Computed values

At the r²SCAN+rVV10 level, ScLuBr₄Cl₂ (space group C2/m, no. 12) shows an average volume per atom of 29.5 Å³/atom.
According to Boltzmann equation in r²SCAN+rVV10, HfTe₅ (hafnium pentatelluride) (space group Cmcm, no. 63) (temperature: 300) (remark: without scattering by electrons) has an isotropic average of the lattice thermal conductivity tensor at 300 K (Boltzmann transport, r2SCAN meta-GGA) of 2.24 W/(m·K), a lowest principal lattice thermal conductivity at 300 K from the phonon Boltzmann equation with r2SCAN force constants of 0.71 W/(m·K) and a κ_lat anisotropy (most conductive over least conductive direction) at T = 300 K in r2SCAN with a dispersion correction of 5.8. When it is measured, the thermal conductivity is 0.41 W/(m K) (single crystal, along b, 295 K, time-domain thermoreflectance).